1. baddeleyite-type hafnium(IV) oxide, ε_[001] = +3%, uniaxial: r2SCAN energy relative to the unstrained cell 7.186 meV/atom, uniaxial stress, positive in tension 7.480 GPa
2. barium aluminum niobate (Fm3̄m): rSCAN volume 12.7 Å³ per atom
3. Ba₃Mg₂Cu₂P₄ (P3̄m1): GW (G0W0@r2SCAN) calculated band gap 0.53 eV
4. wurtzite BeO (P63mc), +2% biaxial strain in the (10-10) plane, other dimensions held: rMS-RPBEl calculated band gap 7.36 eV [lab value: unstrained BeO (wurtzite, P63mc): band gap = 10.6 eV]
5. RbLiTa2O6 (Pmm2): LDA calculated smallest direct gap 2.247 eV
6. cristobalite-type germanium(IV) oxide (P4₁2₁2), +2% (110) biaxial strain: LDA volume 14.1 Å³ per atom [lab value: unstrained GeO2 (P42/mnm): volume = 9.26 Å³/atom (diffraction)]
7. tetragonal silicon(IV) sulfide, shear strain of +3.38% between the [110] and [001] directions: r2SCAN (remark: without LO-TO splitting) highest zone-center phonon frequency 547 cm⁻¹ [lab value: unstrained SiS2 (bulk chain structure of edge-sharing tetrahedra, Ibam): highest zone-centre phonon = 630 cm⁻¹ (Raman)]
8. wurtzite beryllium telluride (P6₃mc): PET-OMAD-S (machine-learned potential) volume 22.1 Å³ per atom